DD-RSH-CAM run on rhombohedral BiAg₃Rb₂NaSb (R3m) finished: computed band gap = 1.4 eV
r²SCAN run on hexagonal VMoCr₂N₄ (P-6m2), 9% unlike-species pairs, P-6m2 ordering finished: E_form = -0.7 eV atom⁻¹
HSE06+D3(BJ) run on C18H10F3NO6S4 (P-1), at 3 GPa (remark: doubtful: the cell isn't fully relaxed) finished: computed band gap = 1.8 eV
QSGW run on trigonal ordered In₀.₅Ga₀.₅P₀.₅Sb₀.₅ (P3m1) finished: computed minimum direct energy gap = 0.817 eV
HSE06 run on tetragonal AlLiSe₂ (I-42d), uniaxial strain ε = -2.4% along [100] finished: electron effective mass = 0.37 mₑ
r²SCAN+D3(BJ)-ATM run on monoclinic C₁₀H₄Cl₂N₄S₄ (P2₁/c) (remark: doubtful) finished: directionally averaged hole effective mass (harmonic mean) = 2.167 mₑ
HSE06 run on hexagonal NpCl₃ (P6₃/m) finished: atomic volume = 26 Å³ per atom; vs observed: volume = 25.36 Å³/atom (diffraction)
PET-MAD-S 1.6 (machine-learned potential) run on rhombohedral AgAu (R-3m) finished: total energy with respect to the P21/m structure = -2.63 meV atom⁻¹
HSE06 run on fergusonite NbYO₄ (C2/c), -1.5% biaxial strain parallel to (010) finished: unit cell dimension a = 6.928 Å, b lattice parameter = 11.09 Å, unit-cell parameter c = 4.990 Å, theoretical density = 5.681 g/cm^3, average nearest-neighbor distance ⟨d_NN⟩ = 1.933 Å, shortest Nb–neighbor distance in the first coordination shell = 1.838 Å; vs observed: NbYO4 (C2/c): a = 7.645, b = 10.999, c = 5.317 Å (structure refinement by Weitzel & Schröcke, on the paper's own axes); unstrained NbYO4 (C2/c): density = 5.52 g/cm³
BLYP run on trigonal RhCaO₆Br (P312) finished: atomic volume = 13 Å³ per atom
SCAN run on hexagonal ordered Sr₁.₅Ca₁.₅As₂N (P-62m) (remark: doubtful: it includes the strain energy of another functional's geometry) finished: E_form = -0.9 eV atom⁻¹
r²SCANh run on trigonal TiLiRbF₆ (P312) finished: atomic volume = 16 Å³ per atom
r²SCAN run on ReMo₂WS₈, free-standing 2D crystal, +1% uniaxial strain along the shortest lattice vector finished: WF = 4.2 eV
HSE06 run on Nb2TaMo6 (C2/m), -4.5% uniaxial strain along [100] finished: density of states within about 0.2 eV of the Fermi energy = 0.390 states/eV per atom
PET-OMat-S (machine-learned potential) run on cubic MnSi₂ (Fm-3m) finished: lowest zone-center optical phonon frequency (negative if imaginary) = 310.8 cm⁻¹
GGA-PBEsol run on rhombohedral BiCa₂I (R-3m), fixed Sr₂BiI cell finished: incompressibility = 14 GPa